Simulation summary

Compound; Space group; Theory; Remark; Volume [Å³ per atom]; observed
YSc₄InN₆; #10; DFT-PBEsol; -; 11.9; -
C₁₆H₁₄IN₃O₂; #1; rVV10; doubtful: the cell isn't fully relaxed; 10.4; volume = 10.90 Å³/atom (293 K, diffraction)